| Crystal | Space group | System | Theory | Remark | Result | observed |
|---|---|---|---|---|---|---|
| TaN | P63mc | on the lattice of WN | r2SCAN | - | ⟨d_NN⟩ 1.966 Å; ⟨d⟩ from the Ta site to its 4 NNs 2.056 Å | - |
| Ge3Sn3N8 | P-6 | - | PBE | doubtful | reciprocal of the direction-averaged inverse hole effective mass 1.903 m_0 | - |
| LuAuGe | P63mc, no. 186 | - | PBE | - | lattice parameter along the a axis 4.448 Å; unit-cell parameter c 7.170 Å; density ρ 12.02 g/cm^3; ⟨d_NN⟩ 2.751 Å; minimum first-shell distance around Lu 2.946 Å; longest Lu–neighbour distance in the first coordination sphere 3.585 Å | a = 4.378, c = 7.114 Å (X-ray diffraction) |
| Tl5Te3 | I4/mcm | +1% biaxial strain in the (100) plane | PET-OMat-S (machine-learned potential) | - | atomic volume 34.0 Å³/atom | unstrained Tl5Te3 (I4/mcm): volume = 31.37 Å³/atom (diffraction) |
| TiSeTe | - | sheet | LDA | - | WF 5.42 eV | - |
| H3AlO3 | P212121, no. 19 | +1% equibiaxial strain in (001) | PBE0@PBE | - | computed electronic band gap 8.22 eV | - |
| TaVC2 | P4/mmm, no. 123 | P = 5 GPa | PET-OMat-S (machine-learned potential) | - | atomic volume 10.1 Å³/atom | - |
| GaBSb2 | P3m1, no. 156 | - | r2SCAN | - | computed electronic band gap 0.00 eV | - |